Computed values

When CoSi (cobalt monosilicide) (space group No. 216) is calculated with rSCAN, the V/N is 16 Å³/atom.

When PbIn2O4 (space group Cc) is calculated with MACE-MPA-0 (machine-learned potential), the V/N is 19 Å³/atom.

We ran PBE on BPO₄ (boron phosphate) (space group No. 152) (at 15 gigapascals) and found that its V/N is 9 Å³/atom. In the lab, BPO4 (P3121) at ambient pressure shows a volume of 9.48 Å³/atom (diffraction).

When ordered Hf₀.₅Ti₀.₅VO₄ (space group No. 35) (+2.4% uniaxial deformation along [100], cell otherwise fixed) is calculated with PBE, the computed energy gap is 0.0 eV.

When Ba₂TiNbS₆ (space group No. 164) is calculated with WC (remark: doubtful: it includes the strain energy of another functional's geometry), the E_form is -1.7 eV per atom.

When SrAgNiP₂ (space group No. 119) is calculated with PBEsol, the V/N is 17 Å³/atom.

When L12 TiZn3 (space group Pm-3m) is calculated with LDA, the V/N is 14 Å³/atom. In experiments on it, the volume is 15.20 Å³/atom (diffraction).

When PtSiCSn (space group No. 156) is calculated with LDA, the D(E) averaged from about 0.2 eV below to about 0.2 eV above EF is 0.424 states/eV per atom.